r2SCAN run on CoFe2 (space group P-3m1, trigonal) finished: site magnetic moment (max.) = 2.95 μ_B, net magnetization = 2.45 T, Fermi-level spin polarization magnitude = 32 %, ferromagnetic stabilization energy relative to the lowest competing magnetic order = 267 meV per magnetic atom [lab value: CoFe2 (phase not stated): saturation magnetisation = 2.43 T (298 K, saturation induction, approximate composition)]
r2SCAN+U run on CrFe3O6 (space group Cmc2_1, orthorhombic) finished: site magnetic moment (max.) = 3.87 μ_B, net magnetization = 0.22 T, ferromagnetic stabilization energy relative to the lowest competing magnetic order = -182 meV per magnetic atom
r2SCAN run on NiAgF3 (space group R-3c, rhombohedral) finished: site magnetic moment (max.) = 1.69 μ_B, net magnetization = 0.00 T, ferromagnetic stabilization energy relative to the lowest competing magnetic order = -85 meV per magnetic atom
r2SCAN+U run on Sr2Fe4Cr2O11 (space group C2) finished: site magnetic moment (max.) = 3.70 μ_B, net magnetization = 0.00 T, ferromagnetic stabilization energy relative to the lowest competing magnetic order = -217 meV per magnetic atom
r2SCAN+U run on InFeLi2O4 (space group I-4m2, tetragonal) finished: site magnetic moment (max.) = 3.96 μ_B, net magnetization = 0.00 T, ferromagnetic stabilization energy relative to the lowest competing magnetic order = -174 meV per magnetic atom
r2SCAN+U run on Mn2V4O13 (space group C2/m) (remark: the magnetic order is undecided) finished: site magnetic moment (max.) = 3.26 μ_B, net magnetization = 0.40 T, ferromagnetic stabilization energy relative to the lowest competing magnetic order = 0.0 meV per magnetic atom
r2SCAN+U run on WGd2O6 (space group P2_12_12_1, orthorhombic) finished: site magnetic moment (max.) = 6.86 μ_B, net magnetization = 0.00 T
r2SCAN+U+rVV10 run on TiMnI5 (space group P2/c, monoclinic) finished: site magnetic moment (max.) = 4.51 μ_B, net magnetization = 0.00 T, ferromagnetic stabilization energy relative to the lowest competing magnetic order = -1 meV per magnetic atom
r2SCAN run on Sr2FeRuO4 (space group I4/mmm) finished: site magnetic moment (max.) = 3.25 μ_B, net magnetization = 0.00 T, ferromagnetic stabilization energy relative to the lowest competing magnetic order = -9 meV per magnetic atom
r2SCAN run on MnSr2P2 (space group P4/nmm, tetragonal) finished: site magnetic moment (max.) = 3.83 μ_B, net magnetization = 0.00 T, Fermi-level spin polarization magnitude = 0.0 %, ferromagnetic stabilization energy relative to the lowest competing magnetic order = -307 meV per magnetic atom
r2SCAN+U run on FeP2O7 (space group P2_1, monoclinic) finished: site magnetic moment (max.) = 4.05 μ_B, net magnetization = 0.00 T, ferromagnetic stabilization energy relative to the lowest competing magnetic order = -26 meV per magnetic atom
r2SCAN run on FeBaO3 (space group C2/m, monoclinic) (remark: the magnetic order is undecided) finished: site magnetic moment (max.) = 3.68 μ_B, net magnetization = 0.00 T [lab value: FeBaO3 (cubic perovskite, Pm-3m): saturation moment per atom = 0.7 μB (powder, in a saturating field, magnetisation)]